First-principles data

Cu2Ni3Sn2 (Cm)
functional: PBEsol
DOS near E_F (about ±0.2 eV): 0.629 states/eV per atom

I2 P2 Ru1 W1 (P-6m2)
functional: rev-vdW-DF2
DOS near E_F (about ±0.2 eV): 0.794 states/eV per atom

AuAgPb3 (C2), -3% uniaxial strain along [001]
functional: PBE
DOS near E_F (about ±0.2 eV): 0.427 states/eV per atom

C1 N1 Ta1 W1 (R3m)
functional: LDA
DOS near E_F (about ±0.2 eV): 0.324 states/eV per atom
mean Fermi speed: 6.687 10⁵ m/s

tantalum niobium arsenide (TaNbAs2) (R-3m)
functional: PBEsol
DOS near E_F (about ±0.2 eV): 0.835 states/eV per atom
mean Fermi speed: 5.001 10⁵ m/s

delta-hafnium(III) nitride
functional: PBE+SOC
DOS near E_F (about ±0.2 eV): 0.309 states/eV per atom
mean Fermi speed: 10.51 10⁵ m/s
VRH shear modulus G: 155.0 GPa
modulus of elasticity (Hill average): 389.1 GPa
c11: 575.9 GPa
c12: 109.2 GPa
measured: shear modulus = 202 GPa (cubic), Young's modulus = 420 GPa (ceramic, 298 K, stoichiometric, porosity unknown), C11 = 679 GPa (rock salt), C12 = 119 GPa (295 K, neutron scattering)

iridium platinum silicide (IrPtSi2) (Pmn21)
functional: PBEsol
DOS near E_F (about ±0.2 eV): 0.135 states/eV per atom

C1 Nb2 Pb1 (P63/mmc)
functional: LDA (VWN)
DOS near E_F (about ±0.2 eV): 0.456 states/eV per atom

copper gallium carbide (CuGaC) (F-43m)
functional: PBEsol
DOS near E_F (about ±0.2 eV): 0.041 states/eV per atom

Ge5Si2C (P3m1)
functional: SCAN
DOS near E_F (about ±0.2 eV): 0.070 states/eV per atom

tin molybdenum selenide (SnMoSe4) (P3m1)
functional: rev-vdW-DF2
DOS near E_F (about ±0.2 eV): 0.301 states/eV per atom

C1 Hf4 N2 (I-4m2), (100) plane strained biaxially by -1.6%
functional: PBE
DOS near E_F (about ±0.2 eV): 0.511 states/eV per atom